First-principles data

compound & space group & case & experiment & method & cell volume per atom [Å3/atom] \\
\hline
orthorhombic OsTiGe & Ima2 & - & - & r2SCAN & 15.0 \\
tetragonal Al$_4$Fe$_3$Mn$_2$ & I4/mmm & no spin & - & r2SCAN & 11.4 \\
monoclinic FeO & C2/c & - & FeO (R-3m): volume = 10.07 Å³/atom (8 K, diffraction) & r²SCAN+U & 10.3 \\
cubic CdFe$_2$ & Fd$\bar{3}$m & - & - & r2SCAN & 14.8 \\